Calculated properties

trigonal AlIn3N2As2 [P3m1, #156]; MACE-MPA-0 (machine-learned potential); volume 20 Å³ per atom
α-tin; DFT-PBEsol; volume 35 Å³ per atom [observed: volume = 34.19 Å³/atom (diffraction)]
zinc-blende CdTe [F-43m]; DFT-PBE; volume 36 Å³ per atom [observed: volume = 34.01 Å³/atom (diffraction)]
tetragonal LaNiBN [P4/nmm, #129]; PET-OMat-S (machine-learned potential); volume 13 Å³ per atom [observed: volume = 13.29 Å³/atom (diffraction)]
Li4AgCuSb2 [R3m]; SevenNet-l3i5 (machine-learned potential); volume 17 Å³ per atom
tetragonal strontium hafnate [I4/mcm, #140]; DFT-PBE; volume 14 Å³ per atom
rhombohedral CdZn2O3 [R3, #146]; MACE-MPA-0 (machine-learned potential); volume 14 Å³ per atom
monoclinic Cr3Se4 [C2/m, #12]; DFT-PBEsol; volume 19 Å³ per atom
AlN [F-43m]; DFT-r2SCAN; volume 10 Å³ per atom [observed: AlN (P63mc): volume = 10.43 Å³/atom (diffraction)]
B3 aluminium phosphide; DFT-PBEsol; volume 21 Å³ per atom
hcp Hf [P63/mmc]; DFT-PBE; volume 23 Å³ per atom [observed: volume = 22.35 Å³/atom (diffraction)]
YScIn2N4 [Cm]; DFT-PBEsol; volume 13 Å³ per atom
hcp cadmium metal [P63/mmc, #194]; CHGNet 0.3.0 (machine-learned potential) (remark: doubtful: it relaxed to a cell whose proportions differ from the given one's by over 8%); volume 23 Å³ per atom [observed: volume = 21.59 Å³/atom (diffraction)]
cubic Li2RhGa [F-43m, #216]; PET-OMat-S (machine-learned potential); volume 13 Å³ per atom [observed: volume = 13.72 Å³/atom (diffraction)]
rhombohedral PbGeCSi [R3m, #160]; PET-OMat-S (machine-learned potential); volume 20 Å³ per atom
tetragonal niobium arsenide [I41md, #109]; SevenNet-0 (machine-learned potential); volume 18 Å³ per atom [observed: volume = 17.39 Å³/atom (diffraction)]
monoclinic TiSnO4 [P21/c, #14]; DFT-PBE; volume 11 Å³ per atom
trigonal Pt2HgTe3 [P-3m1, #164]; DFT-PBEsol; volume 24 Å³ per atom
triclinic Ga6AlInP6As2 [P1, #1]; PET-OMat-S (machine-learned potential); volume 22 Å³ per atom
monoclinic CaMg2WO6 [P21/c, #14]; DFT-PBEsol; volume 11 Å³ per atom
tetragonal Sn3GeO8 [I-42m, #121]; MACE-MPA-0 (machine-learned potential); volume 11 Å³ per atom
Al3P2As [Cm]; GFN1-xTB (tight binding); volume 21 Å³ per atom
Ta [Im-3m]; EAM (force field); volume 18 Å³ per atom [observed: volume = 18.06 Å³/atom (diffraction)]
rhombohedral bismuth(III) selenide [R-3m, #166]; PBE+D3(BJ); volume 28 Å³ per atom [observed: volume = 28.38 Å³/atom (diffraction)]